formula, space group, case, experimental value, functional, remark, result
KO6ScZr2, "Pmm2, orthorhombic", pressure: 12 GPa, -, DFT-PBEsol, -, theoretical smallest direct gap 3.874 eV
CdMg3S3Te, "P3m1, trigonal", -1% (0001) biaxial strain, -, GLLB-SC, -, theoretical band gap 2.07 eV
F4FeO2V, "P3_1, trigonal", -, -, PBE+U, -, net magnetic moment 0.21 μB per atom
RuSi (ruthenium monosilicide), "P2_13, cubic", lattice parameters set to CoSi values, -, vdW-DF-cx, -, theoretical smallest direct gap 0.265 eV
Al5AsP4, "I-4m2, tetragonal", -, -, DFT-PBE, -, volume 21.4 Å³ per atom
CoMnPtRu, "P4mm, tetragonal", -, -, DFT (LDA), not the ground state, net magnetic moment 1.11 μB per atom
PbSe8Sn3, "Cmmm, orthorhombic", -, -, DFT-r2SCAN, doubtful: it includes the strain energy of another functional's geometry, formation energy -0.17 eV per atom
Re7Ta3, "P3m1, trigonal", -, -, DFT-PBEsol, "doubtful: the average over energy may be far from the value at the Fermi level itself, and can even change the other way", density of states within about 0.2 eV of the Fermi level 0.920 states/eV per atom
zinc-blende AlP, F-43m, -, -, DFT (LDA), -, energy relative to the wurtzite structure -3.78 meV/atom
Ga2AlPAs2, Pm, "+2% biaxial strain in the (001) plane, other dimensions held", -, DFT-PBEsol, -, mean electron effective mass 0.06 electron masses
HfRu8Sc3, "R3m, rhombohedral", -, -, PBE+rVV10L, doubtful: it includes the strain energy of another functional's geometry, formation energy -0.33 eV per atom
HfTiO4, P4/nbm, -0.8% biaxial strain in the (001) plane, -, DFT-PBEsol, -, volume 10.1 Å³ per atom
Be2ClN2Y, "P-6m2, hexagonal", "+1.6% biaxial strain in (0001), no Poisson relaxation", -, PET-OMat-S (machine-learned potential), -, "energy relative to the unstrained cell 6.099 meV/atom; mean in-plane stress, positive in tension 5.043 GPa"
N6TiW5, "P-31m, trigonal", -, -, PET-OMat-S (machine-learned potential), -, lowest optical phonon at the zone centre (negative if imaginary) 121.6 cm⁻¹
CGe15, "Amm2, orthorhombic", -, -, GFN1-xTB (tight binding), -, lowest optical phonon at the zone centre (negative if imaginary) -117.7 cm⁻¹
Mn2Sb (dimanganese antimonide), "P4/nmm, tetragonal", nonmagnetic calculation, Mn2Sb (P4/nmm): volume = 18.17 Å³/atom (diffraction), DFT-PBEsol, -, volume 14.4 Å³ per atom
cubic perovskite lead metastannate, -, -, "PbSnO3 (Fd-3m): band gap = 2.8 eV (powder, UV-vis diffuse reflectance)", HSE06@PBE, -, theoretical band gap 3.15 eV
C15 TaV2, Fd-3m, -, -, RPBE, -, density of states within about 0.2 eV of the Fermi level 1.417 states/eV per atom
InBSb2, R3m, -, -, DFT-PBEsol, doubtful: it includes the strain energy of another functional's geometry, formation energy 0.45 eV per atom
NbO10Ta3, "Amm2, orthorhombic", -1.2% (001) biaxial strain, -, DFT-PBE, -, mean electron effective mass 0.97 electron masses
AlCa2O6Ta, "P4/mmm, tetragonal", -, -, DFT-PBE, doubtful, hole mass (harmonic mean over directions) 1.217 m_e
AgCuO, "Cmme, orthorhombic", -, -, DFT-PBEsol, doubtful, lattice constant b 7.560 Å; lattice constant c 3.917 Å
NbSe2 (niobium(IV) selenide), -, "nanosheet, uniaxial strain of +2% parallel to the shortest primitive vector", -, DFT-r2SCAN, -, work function 5.05 eV
Al2LiRh, "Fm-3m, cubic", -, a = 5.977 Å (diffraction), DFT-PBEsol, -, density 5.083 g/cm³; mean distance to the nearest neighbour 2.590 Å; lattice constant a 5.982 Å; mean distance from the Rh site to its 8 nearest neighbours 2.590 Å